First-principles data

According to GGA-PBE, CaAl2ZrO6 (space group R32) has a volume of 10 Å³ per atom.

At the GGA-PBE level, WRu (space group P4/mmm) shows a volume of 15 Å³ per atom.

According to GGA-PBEsol, CdHgSSe (space group R3m, #160) (under 4 GPa) has a volume of 25 Å³ per atom.

At the rigid-ion Morse (force field) level, ZnSiO3 (zinc metasilicate) (space group Cm, #8) (ε_[001] = +1%, uniaxial) shows a volume of 10 Å³ per atom. Experiment gives unstrained ZnSiO3 (C2/c) a volume of 11.05 Å³/atom (diffraction).

At the GFN1-xTB (tight binding) level, SnGe6Pb (space group Pm, #6) (ε_biax = +1% in the (100) plane) shows a volume of 27 Å³ per atom.

At the DFT-LDA level, SbBNAs (space group R3m, #160) shows a volume of 17 Å³ per atom.

At the GGA-PBE level, Zr2Ti2Fe5Ni3 (space group P6_3/mmc, #194) shows a volume of 13 Å³ per atom.

According to r²SCAN+D3(BJ), Sb2Te3 (antimony telluride) (space group C2/c, #15) has a volume of 31 Å³ per atom. Measurements on Sb2Te3 (R-3m) find a volume of 31.24 Å³/atom (diffraction).

At the PBE+D3(BJ) level, TaPF (space group P3m1) (+2% uniaxial strain along [1-100]) shows a volume of 17 Å³ per atom.

According to PET-OMat-S (machine-learned potential), Cu2ZnSnSSe3 (space group Cm, #8) (ε_biax = +3% in the (001) plane) has a volume of 23 Å³ per atom.

According to GGA-PBEsol, La2TaAsO8 (space group Cm, #8) (ε_biax = -2% in the (001) plane) has a volume of 13 Å³ per atom.

According to PET-MAD-S 1.6 (machine-learned potential), Ba2SrTi3O9 (space group P4mm, #99) has a volume of 13 Å³ per atom.

According to r²SCAN+SOC, Nb (niobium) (ε_biax = +0.75% in the (001) plane) has a volume of 18 Å³ per atom. Experiment gives unstrained Nb (Im-3m) a volume of 17.98 Å³/atom (diffraction).

At the SCAN level, AlN (aluminum nitride) shows a volume of 10 Å³ per atom. Experimentally, AlN (P63mc) has a volume of 10.43 Å³/atom (diffraction).

According to PET-OMat-S (machine-learned potential), defect chalcopyrite mercury gallium selenide has a volume of 27 Å³ per atom.

At the PBE+U level, PbCrBO4 (space group Pnma, #62) shows a volume of 13 Å³ per atom. In experiments on PbCrBO4 (Pnma), the volume is 12.00 Å³/atom (diffraction).

According to SevenNet-l3i5 (machine-learned potential), Nb4MoN5 (space group R-3m, #166) (under 5 GPa) has a volume of 11 Å³ per atom.

According to GGA-PBE, Ge2Sn3SiN8 (space group Pm, #6) has a volume of 14 Å³ per atom.

According to DFT-LDA, Ga2InAl2N5 (space group R3m, #160) has a volume of 9 Å³ per atom.

According to SevenNet-l3i5 (machine-learned potential), Cd4GeSiO8 (space group P3m1) has a volume of 14 Å³ per atom.

At the PET-OMat-S (machine-learned potential) level, RuCo2NiSi8 (space group R3m, #160) shows a volume of 14 Å³ per atom.

According to r²SCAN, YTiAl2O6 (space group R3, #146) has a volume of 10 Å³ per atom.

At the PET-MAD-S 1.6 (machine-learned potential) level, TiCo (space group P-6m2) shows a volume of 13 Å³ per atom.

At the GGA-PBEsol level, NbGa3 (space group I4/mmm) shows a volume of 16 Å³ per atom. As measured, NbGa3 (I4/mmm) has a volume of 15.65 Å³/atom (293 K, diffraction).